Computed values

| crystal | symmetry | system | functional | remark | result | expt. |
|---|---|---|---|---|---|---|
| NiCu6In | P-6m2 | - | PET-OMat-S (machine-learned potential) | without LO-TO splitting | highest-frequency Γ mode without LO–TO splitting 243 1/cm | - |
| RuCo3CuAl3 | P4mm | - | r2SCAN+rVV10 | - | density of states within about 0.2 eV of the Fermi energy 0.522 states/eV per atom; spin polarisation of the electronic states near the Fermi level -36.03 %; largest single-site spin moment (m_max) 1.996 μ_B | - |
| C2H2Cl4 | P21/c | 1.5 GPa | GW (G0W0@r2SCAN) | - | theoretical minimum direct band gap 8.222 eV | - |
| C5H13Cl3N2Zn | P21 | at 2 GPa | rVV10 | - | CBM effective mass 1.26 m₀ | - |
| Hf5S2Se4Te4 | P3m1 | - | r2SCAN-L | - | density of states within about 0.4 eV of the Fermi energy 0.201 states/eV per atom | - |
| Rh7Al | Fm-3m | -1.5% (001) biaxial strain | DFT (r2SCAN) | - | average volume per atom 13 A^3/atom | - |
| C8H8Br4 | P21/c | at 0.5 GPa | rVV10 | - | average volume per atom 13 A^3/atom | C8H8Br4 (P21/c) at ambient pressure: volume 13.40 Å³/atom (173 K, diffraction) |
| RuInF6 | R-3m | - | rev-vdW-DF2 | not the ground state | magnetic moment per atom 0.4 μB per atom | - |
| Ti3Ag2Al | P4/mmm | - | hybrid DFT (HSE06) | without LO-TO splitting | highest-frequency Γ mode without LO–TO splitting 318 1/cm | - |
| CmO2 | Fm-3m | -0.5% (111) biaxial strain | EV93 | - | magnetic moment per atom 2.0 μB per atom | - |
| PtPd2Au | P4/mmm | +3% biaxial strain in the (001) plane | PET-OMat-S (machine-learned potential) | - | total energy per atom referenced to zero strain 7.693 meV per atom; avg. in-plane stress (+ = tension) 2.357 GPa | - |
| FePt2Pd | Pmmm | - | rVV10 | - | min. optical phonon freq. at Γ (imag. as negative) 73.85 1/cm | - |